- PbEuZr2O6 (Imm2): r²SCAN volume 14.0 Å³ per atom
- La8In2Al (No. 12): r²SCAN volume 33.1 Å³ per atom
- Ba2Pd2Sn (C2/c): r²SCAN volume 28.1 Å³ per atom
- CaY2Sb2 (No. 127): r2SCAN+rVV10 volume 28.5 Å³ per atom
- PdCuAu4 (No. 12): r²SCAN volume 16.3 Å³ per atom
- YNiGa5 (P4/mmm): r²SCAN volume 17.2 Å³ per atom
- Tl3BiPu2Te6 (No. 12): r2SCAN+rVV10 volume 35.4 Å³ per atom
- CeMgS3 (P21/m): r²SCAN volume 21.3 Å³ per atom
- AgCu3F6 (No. 12): r2SCAN+U volume 12.4 Å³ per atom
- Ti5FeSb3 (P63/mcm): r²SCAN volume 17.6 Å³ per atom
- Cd2Cr3O8 (No. 2): r2SCAN+U volume 11.5 Å³ per atom
- CsPbAsS4 (No. 4): r2SCAN+rVV10 volume 28.9 Å³ per atom
- BaSi2TeO8 (C2/m): r²SCAN volume 14.1 Å³ per atom
- V5RuGa2 (No. 115): r²SCAN volume 13.3 Å³ per atom
- Ca2Ni3Ge2 (No. 12): r²SCAN volume 17.6 Å³ per atom
- MgZn2-type SmRe2: r²SCAN volume 19.1 Å³ per atom
- La2MnRu2 (No. 71): r²SCAN volume 21.8 Å³ per atom
- Sc6Fe2Te (No. 71): r²SCAN volume 21.1 Å³ per atom
- Hf3CSb (No. 63): r²SCAN volume 18.0 Å³ per atom
- CuMnBr5 (No. 15): r2SCAN+U+rVV10 volume 26.9 Å³ per atom
- Ba4TiP4 (No. 137): r2SCAN+rVV10 volume 31.8 Å³ per atom; vs experiment: Ba4TiP4 (P-43n): volume 31.70 Å³/atom (diffraction)
- Rh4PdB2 (No. 46): r²SCAN volume 12.2 Å³ per atom
- KTl2USe4 (P2/m): r2SCAN+rVV10 volume 30.6 Å³ per atom
- MgCd2OsO6 (No. 14): r²SCAN volume 11.3 Å³ per atom